Calculated properties

amorphous InGaZnO4 of low density (5.53 g/cm³), Zn atom (bonded to 4 O; to 5 O without the defect; 2.33 Å from the defect) at an O vacancy holding two H (charge +2; as one H on metal and a hydroxyl; the missing O was bonded to 2 In and 2 Zn; nearest metals In at 1.9 Å, In at 2.1 Å, Zn at 2.4 Å, Zn at 3.1 Å and Ga at 3.6 Å) | LAK on r2SCAN geometries (remark: such values missed their lab check; a learned potential made the glass) | ⁶⁷Zn quadrupole coupling constant (C_Q) -21.4 MHz
amorphous In-Ga-Zn oxide (In:Ga:Zn = 1:4:1), In atom (bonded to 5 O; 3.87 Å from the defect) at an O vacancy holding two H (charge +2; as one H on metal and a hydroxyl; the missing O was bonded to 3 Ga; nearest metals Ga at 1.8 Å, Ga at 2.4 Å, Ga at 2.8 Å, Ga at 2.9 Å and Ga at 3.1 Å) | r2SCAN meta-GGA (remark: not checked against measurements; a learned potential made the glass; without the cell's charged background, about 0.2 eV higher per unit of positive charge; with the core hole its sign may differ) | In 1s binding energy shift in the initial-state approximation, relative to the In mean in the pristine film 0.25 eV | initial-state contribution to the In 1s binding energy shift, referenced to the same atom with no defect present -0.07 eV
interstitial O near the interface of amorphous Al2O3 on amorphous InGaZnO4, 2.3 Å into the amorphous InGaZnO4 from interface 1, bonded to 2 O at charge +2, bonded to 2 Ga + 1 Zn at charge -2 | TASK (remark: one site in one model; the glass itself may hold the carrier; includes a wider rearrangement of the stack; the defect moves or rebonds away from this site; not converged with the cell's size; the same calculation in HSE06 missed its lab check) | 0/-2 CTL referenced to the VBM of amorphous InGaZnO₄ 0.69 eV
CsCl-type AgLa | r2SCAN meta-GGA (remark: the lattice has imaginary phonons at 295 K in one or more functionals) | lattice constant a 3.817 Å [experiment: a = 3.815 Å (295 K)]
niobium nitride (space group P6̄m2, hexagonal), neutral nitrogen vacancy (V_{N}), removed N referred to the pure element | r2SCAN meta-GGA (remark: not checked against measurements) | E_form 4.63 eV
splitting of chemisorbed AlI₄ into adsorbed AlI₃ and an iodine adatom on Al-terminated Al₃Ta(110) | optB88-vdW//rev-vdW-DF2 (remark: this method puts whole depositions too far uphill; a bond is so stretched that an adsorbate may be little more than its pieces) | reaction energy E_rxn, non-interacting separate adsorbates -0.70 eV
splitting of cyclo[CH(SiI₃)CHCHCHCH]* into cyclopentadienyl* and SiI₃* on C54-type TiSi₂(111) with Si termination | RPBE//rev-vdW-DF2 (remark: a lower path, on which other bonds change too, may exist) | transition-state energy relative to the gas-phase reactant 1.34 eV
Al(C₂H₅)₃F* → Al(C₂H₅)₂F* + C₂H₅* on Al-terminated γ-TiAl(110) | harmonic transition-state theory on rev-vdW-DF2 (remark: this method missed its lab check on barriers) | log10 of the rate constant of the forward reaction in s⁻¹ at 200 °C 4.7 | log10 of the rate constant of the forward reaction in s⁻¹ at 300 °C 5.9 | log10 of the rate constant of the forward reaction in s⁻¹ at 400 °C 6.8 | log10 kb (s⁻¹ per site, unit coverages) at 300 °C 3.8
one Pt atom on defect-free freestanding single-layer 1H-NbS₂ | r2SCAN+rVV10 on rev-vdW-DF2 geometries (remark: not checked against measurements; noisy, as this method makes the sheet falsely magnetic) | Eb for penetration through the sheet, from the landing site 2.38 eV | through-plane migration barrier across the sheet from the deepest site 2.53 eV
an isolated pair of neutral Sr and Hf atoms, lowest electronic state found, classical scattering by the repulsive part of the potential, by centre-of-mass energy | scalar-relativistic Hartree-Fock (remark: not checked against measurements) | diffusion cross section at 100 eV 5.26 Å² | diffusion cross section at 300 eV 3.28 Å² | diffusion cross section at 1000 eV 1.82 Å² | diffusion cross section at 3000 eV 1.01 Å²
amorphous In-Zn oxide (In:Zn = 1:1), O atom (bonded to 3 In; 3.44 Å from the defect) at an O vacancy (charge +2; the missing O was bonded to 3 In and 1 Zn; nearest metals Zn at 2.1 Å, In at 2.2 Å, In at 2.5 Å, In at 2.7 Å and Zn at 3.4 Å) | r2SCAN meta-GGA (remark: such values missed their lab check; a learned potential made the glass) | C_Q (e²qQ/h) of ¹⁷O -2.63 MHz | electric field gradient asymmetry parameter 0.51
Ni/Si-terminated NiSi(111) with one Ni atom 1.7 Å below the surface replaced by Sn, axes b < a < c, Sn relaxes off the site | r2SCAN+rVV10 on rescaled rev-vdW-DF2 geometries (remark: the same calculation in rev-vdW-DF2 missed its lab check on pure metals; metastable, as the impurity lies over 1 eV lower away from the site; reference state: metastable, as a structure with a displaced host atom lies over 1 eV lower) | segregation energy E_seg with respect to the same type of site at a depth of 4.0 Å (negative if this site is favoured) -1.22 eV
gas-phase dissociative electron attachment e⁻ + PtMe2(cod) → PtMe(cod) + CH3⁻, cod: 1,5-cyclooctadiene | PBE0-D3(BJ)//ωB97X-D3(BJ) (remark: not checked against measurements) | Eth (thermochemical, 0 K) 3.06 eV
fluorinated bixbyite In2O3(111), with 3.4 F per nm², reaction In* + 3 F* + 2 CO(g) → In vacancy + InF3(CO)2(g) at a top In atom (originally bonded to 3 O and 3 F), 1.78 nm² cell | rev-vdW-DF2//r2SCAN+rVV10 (remark: not checked against measurements) | energy of the overall reaction per atom removed 4.73 eV
gas-phase reaction InH₂I⁻ → InHI⁻ + H | ωB97M-V//ωB97X-D3(BJ) (remark: not checked against measurements) | ΔE of dissociation at 0 K 1.78 eV
gas-phase dissociative ionization e⁻ + Si(CH2Ph)(OMe)3 → Si(OMe)3⁺ + CH2Ph + 2 e⁻ | ωB97M-V//ωB97X-D3(BJ) (remark: not checked against measurements) | Eth (thermochemical, 0 K) 9.69 eV
bare Cu(111) versus amorphous TiO2 with 4.1 OH per nm², initial uptake of HfCl4 after the inhibitor butylphosphonic acid (100 Pa; a full layer wherever it stays), precursor at 10 Pa | transition-state theory on r2SCAN+rVV10 (no better than guessing on published processes) (remark: this method missed its lab check on sticking probabilities; first steps on ideal surfaces, not a film's selectivity; one patch of a glass that a learned potential made; the limits are for a further step that takes 1 s or no time; this approach missed its lab check on selectivity; uptake on Cu(111) is rough; uptake on TiO2 may be too high) | lower bound on log10 of the ratio of uptake rates, Cu(111) to TiO₂, at 150 °C -15.8 | lower bound on log10 of the ratio of uptake rates, Cu(111) to TiO₂, at 250 °C -16.0 | lower bound on log10 of the ratio of uptake rates, Cu(111) to TiO₂, at 350 °C -16.1 | upper limit of log10 of the uptake rate on Cu(111) over that on TiO₂ at 150 °C -8.9 | upper limit of log10 of the uptake rate on Cu(111) over that on TiO₂ at 250 °C -7.9 | upper limit of log10 of the uptake rate on Cu(111) over that on TiO₂ at 350 °C -7.2
cubic cadmium sulfide (space group F4̄3m, cubic), interstitial nitrogen atom (Nᵢ) | HSE06 hybrid DFT (remark: a lower state may be missing; this method missed its lab check on levels) | no-phonon line energy for hole trapping by the defect in charge state 0 1.42 eV | Franck-Condon shift dFC for capture of a hole by a center of charge 0 0.70 eV | average phonon energy for hole capture in charge state 0 60 meV | classical energy barrier for hole capture by multiphonon emission at charge 0 0.18 eV | Eem (radiative h⁺ capture, initial charge 0) 0.72 eV | emission linewidth at 300 K for hole capture by the 0 charge state 0.53 eV
Si0.5Ge0.5(100)-(2×1), with one F on each dimer atom, etch step (*Ge)(*Si)SiF2 + HF(g) → (*Ge)SiF3 + *SiH (HF breaking the Si-Si back bond; once the site has reacted with 1 F2), at the Si that starts bonded to F at 1.59, F at 1.59, Si at 2.34 and Ge at 2.38 Å, whose 2.34 Å bond breaks, 1.22 nm² cell | r2SCAN+rVV10 (remark: one random arrangement of the alloy) | zero-point energy term ΔZPE in the reaction barrier from the adsorbed state -0.12 eV | vibrational zero-point correction to the saddle-point energy relative to the infinitely separated reactants -0.04 eV | change in zero-point energy upon adsorption, before reaction 0.08 eV | ZPE(product) − ZPE(separated reactants) 0.04 eV
*HCOOH → *HCOO + *H over Mo(111) | optB88-vdW//rev-vdW-DF2 (remark: the same calculation in rev-vdW-DF2 missed its lab check) | activation energy (Ea) relative to the adsorbed reactant state 0.60 eV | transition-state energy relative to the gas-phase reactant -1.17 eV
wurtzite gallium nitride, hafnium dopant on a gallium site (Hf_{Ga}), charge +1, atom: Ga with 4 N at 1.94 to 1.97 Å, 3.3 Å from the defect | r2SCAN ΔSCF (remark: such values missed their lab check, which had only other elements) | ΔEB(Ga 2p) relative to the perfect crystal 0.46 eV | initial-state term of ΔEB(Ga 2p) (defective minus perfect crystal) 0.49 eV | ΔEB(Ga 2p) due to final-state effects (vs. the pristine host) -0.03 eV
Pca2₁ Hf₀.₅Zr₀.₅O₂:N (6.25% anion-site substitution, 3.12% of O sites vacant for charge compensation), stress-free, one quasi-random Hf16Zr16O58N4 cell, single domain, axis 1 the long one and 3 along the polarization as counted from fluorite | r2SCAN+rVV10 (remark: not checked against measurements) | elastic stiffness coefficient c11 (Voigt notation) 360 GPa | elastic stiffness coefficient c22 (Voigt notation) 426 GPa | elastic stiffness coefficient c33 (Voigt notation) 420 GPa | elastic stiffness coefficient c23 (Voigt notation) 143 GPa | elastic stiffness coefficient c13 (Voigt notation) 109 GPa | elastic stiffness coefficient c12 (Voigt notation) 146 GPa
gaseous RuCp, name: (cyclopentadienyl)ruthenium | CCSD(T)//ωB97X-D3(BJ) (remark: not checked against measurements) | adiabatic ionisation energy 5.65 eV | EA_v 0.59 eV
the reaction CH2CH(CH2)O* + O* → CH2CH(CH)O* + OH* on Ir(111) | harmonic transition-state theory on r2SCAN+rVV10//rev-vdW-DF2 (remark: the same calculation in rev-vdW-DF2 missed its lab check on barriers) | log10(kf/s⁻¹) at 200 °C, per site at unit coverages -0.4 | log10(kf/s⁻¹) at 300 °C, per site at unit coverages 2.0 | log10(kf/s⁻¹) at 400 °C, per site at unit coverages 3.6 | log10 kb (s⁻¹ per site, unit coverages) at 300 °C 7.4
reaction of OH⁻(aq) with the low-k SiOCH model cluster Si(OSiH₃)₂(OH)-CH₃ that cleaves the Si–C bond, 3 further explicit waters, etchant at 1 mol/L, associative path | PBE0-D3(BJ)/SMD//B3LYP-D4 (remark: this method missed its lab check; the change with temperature is unreliable) | log10 of the per-bond transition state theory rate in s⁻¹ at 80 °C in 1 M etchant -8.8
tantalum arsenide (space group I4₁md, tetragonal), freestanding [100]-oriented nanowire, 0.62 nm in diameter,, 6 atoms per repeat, as Ta3As3, 300 K, current along the wire | r2SCAN meta-GGA (remark: not checked against measurements) | ballistic conductance at E − EF = -0.2 eV 4.98 G₀ | ballistic conductance at E − EF = -0.1 eV 4.97 G₀ | ballistic conductance at E − EF = +0.1 eV 4.98 G₀ | ballistic conductance at E − EF = +0.2 eV 4.67 G₀
bare (111)-oriented silver surface, ordered monolayer of the thiol C2H6S (R-SH → RS* + ½ H2, R = ethyl) | BEEF-vdW on rev-vdW-DF2 geometries (remark: this kind of calculation missed its lab check; without the metal adatoms that real thiolates bind) | surface coverage that minimizes the energy per molecule (out of 3.97, 4.63 and 5.56) 4.63 molecules/nm²
W(C₆H₆)₂ adsorbate on W(110) | optB88-vdW//rev-vdW-DF2 (remark: the same calculation in rev-vdW-DF2 missed its lab check) | binding energy to the surface (negative if bound) -1.71 eV | formation energy relative to W(s), CH₄(g) and H₂(g) 13.48 eV
clean GaAs(001)-c(4×4)β surface, reaction InCH3(g) → InCH3* (adsorption of a growth species), 1.28 nm² cell | r2SCAN+rVV10 (remark: not checked against measurements; a bond of the slab itself opens) | adsorption energy E(surface + adsorbate) − E(surface) − E(free adsorbate) -1.91 eV
tellurium–thallium neutral-atom pair in isolation, lowest electronic state found, classical scattering by the repulsive part of the potential, by centre-of-mass energy | scalar-relativistic MP2 (remark: not checked against measurements) | diffusion cross section at 100 eV 5.94 Å² | diffusion cross section at 300 eV 3.96 Å²
a-InGaZnO (In:Ga:Zn = 1:1:2), Zn atom (neighbours O at 1.94, 1.97 and 2.09 Å; H at 1.67 Å; nearest metal Zn at 2.63 Å; 1.67 Å from the defect) at an O vacancy holding one H (charge +1; as H on metal; the missing O was bonded to 1 In and 2 Zn; nearest metals Zn at 1.8 Å, Zn at 1.9 Å, In at 2.8 Å, Zn at 2.8 Å and Zn at 3.3 Å) | LAK on r2SCAN geometries (remark: such values missed their lab check; a learned potential made the glass) | ⁶⁷Zn quadrupole coupling constant (C_Q) 20.7 MHz | electric field gradient asymmetry parameter 0.63
unsupported (001) nanosheet comprising 6 cationic layers of orthorhombic Pca21-HfO₂, polar axis c, 1×2 cell, with 2 × (OH⁻ added on the positive face and H⁺ added on the negative face), doped with 1 Zr for Hf per 52 Å² cell, dopants in the outermost cation layer at the polarization's positive face | r2SCAN on r2SCAN+rVV10 geometries (remark: the same calculation in r2SCAN+rVV10 missed its lab check) | segregation energy from the film's middle (negative if favorable) -0.094 eV per Zr